DFT results

Within SG4, trigonal Sn2Ca (P-3m1) is found to have a lowest optical phonon at the zone centre (negative if imaginary) of 140.1 cm⁻¹.
monoclinic GaAl2Zr6C3 (C2/m) (-2% (001) biaxial strain) was studied in PET-OMAD-S (machine-learned potential), where its energy relative to the unstrained cell equals 11.21 meV/atom and its mean in-plane stress, positive in tension equals -5.492 GPa.
Within PET-OMAD-S (machine-learned potential), rhombohedral WTa4 (R-3m) is found to have a volume of 17.2 Å³/atom.
Within PBEsol+SOC, Nb2MoAu (Fm-3m) is found to have a volume of 17.0 Å³/atom.
LiLuC2O6 (R-3) (+2.4% uniaxial strain along [0001], other dimensions held) was studied in CAM-B3LYP, where its calculated band gap equals 9.91 eV.
cubic InAuGe (F-43m) was studied in LAK (remark: doubtful: it includes the strain energy of another functional's geometry), where its energy of formation equals 0.13 eV/atom.
Within HISS, tetragonal ordered PdIn0.5Al0.5 (P4/mmm) is found to have an elastic Debye temperature of 316.4 K.
tetragonal AuTiSi2 (P4/mmm) was studied in LDA, where its density of states within about 0.2 eV of the Fermi level equals 0.576 states/eV per atom and its mean Fermi velocity equals 3.845 10⁵ m/s.
hexagonal AlAgO2 (P63/mmc) (+1.5% equibiaxial strain in (11-20), other strain components zero) was studied in PBEsol, where its static permittivity equals 10.9.
In the lab, GeO2 (P3121) shows a refractive index of 1.735 (quartz) and a size of the birefringence of 0.04 (hexagonal). In the lab, GeO2 (P42/mnm) shows an electronic permittivity of 4.4 (along c). alpha-quartz GeO2 (P3121) was studied in r2SCAN+D3(BJ), where its lowest optical phonon at the zone centre (negative if imaginary) equals 124.0 cm⁻¹, its mean electronic relative permittivity equals 2.980, its long-wavelength refractive index (mean over directions) equals 1.726 and its birefringence (extraordinary less ordinary index) equals 0.029.
Within PBEsol, Ti2Ag (I4/mmm) (-1% uniaxial strain along [100]) (remark: without LO-TO splitting) is found to have a top optical phonon of 295 cm-1.
Within LAK, Hg2SnGeAs4 (I-42m) is found to have a density of states within about 0.4 eV of the Fermi level of 0.118 states/eV per atom.
tetragonal BaLi2GeO4 (I-42m) was studied in rigid-ion Morse (force field), where its lowest optical phonon at the zone centre (negative if imaginary) equals 130.4 cm⁻¹.
tetragonal ordered Mg0.5Hg0.5SnAs2 (I-4) was studied in HSEsol, where its hole mass (harmonic mean over directions) equals 0.093 m_e.
Within PBEsol, monoclinic AlInSe3 (Cc) is found to have a mean electron mass of 0.15 m_e.
Within PET-OMAD-S (machine-learned potential), Li4BaSr3P4 (C2/m) is found to have a transverse speed of sound in a polycrystal of 3.074 km/s and an elastic Debye temperature of 358.7 K.